{"compound": "AlTaSi", "space_group": "P3₂12", "method": "DFT-LDA", "remark": "doubtful: it includes the strain energy of another functional's geometry", "E_form [eV per atom]": -0.37}
{"compound": "In₃WTi₄", "space_group": "P4/mmm", "method": "DFT-LDA", "remark": "doubtful: it includes the strain energy of another functional's geometry", "E_form [eV per atom]": -0.20}
{"compound": "BiLi₂Rb₂Cs₂Sb", "space_group": "Pm", "method": "r2SCAN+D3(BJ)-ATM", "remark": "doubtful", "⟨ε∞⟩": 5.869, "mean long-wavelength refractive index": 2.423}
{"compound": "PbCs₂Cl₆", "space_group": "P3̄m1", "method": "HISS+SOC", "calculated electronic band gap [eV]": 3.42}
{"compound": "H₂SO₄", "space_group": "C2/c", "method": "rVV10", "calculated electronic band gap [eV]": 5.78}
{"compound": "CsRbLi2Zn2S4", "space_group": "C2", "method": "PET-OMat-S (machine-learned potential)", "shear modulus (VRH average) [GPa]": 10.51, "Hill Young's modulus EH [GPa]": 28.48, "Γ-point frequency of the computational cell's topmost phonon branch [cm^-1]": 331.3, "νH": 0.354, "vL (polycrystal) [km/s]": 3.665, "shear sound speed (polycrystalline) [km/s]": 1.741}
{"compound": "Zn₃Cd₂MgS₆", "space_group": "P3m1", "method": "HSE06 hybrid DFT", "calculated electronic band gap [eV]": 2.68}
{"compound": "RuNi7", "space_group": "Fm-3m", "method": "SevenNet-0 (machine-learned potential)", "incompressibility [GPa]": 247}
{"compound": "In₇Sb₂", "space_group": "P3̄1m", "method": "MS-PBEl", "atomic volume [Å^3/atom]": 26.5}
{"compound": "Ga₃AlP₂AsSb", "space_group": "Pmm2", "method": "PET-MAD-S 1.6+D3(BJ) (machine-learned potential)", "incompressibility [GPa]": 69}
{"compound": "Sn₃CuBa", "space_group": "I4mm", "method": "r2SCAN meta-GGA", "density of states N(E) averaged over approximately EF ± 0.4 eV [states/eV per atom]": 0.268}
{"compound": "Ni₅SiP", "space_group": "P4/mmm", "method": "r2SCAN meta-GGA", "E_form [eV per atom]": -0.50}
{"compound": "β-Sn", "space_group": "I4₁/amd", "system": "under uniaxial strain of +1% in the [100] direction", "method": "optB88-vdW", "atomic volume [Å^3/atom]": 30.3, "measured": "unstrained Sn (I41/amd): volume = 27.05 Å³/atom (diffraction)"}
{"compound": "Ca₂O₂Br₂Cl", "space_group": "Cm", "method": "DFT (PBEsol)", "E_form [eV per atom]": -1.83}
{"compound": "Ni₂LuB₂C", "space_group": "I4/mmm", "system": "uniaxial [001] strain of +1.5%, laterally clamped", "method": "r2SCAN meta-GGA", "(ρλ)_c [10⁻¹⁶ Ω m²]": 9.299, "E_strain [meV per atom]": 2.446, "uniaxial normal stress (compression negative) [GPa]": 5.191}
{"compound": "TiWCoCu", "space_group": "Pmmm", "system": "+1% uniaxial strain along [001]", "method": "MACE-MPA-0 (machine-learned potential)", "lowest zone-center optical phonon frequency (negative if imaginary) [cm^-1]": 84.37}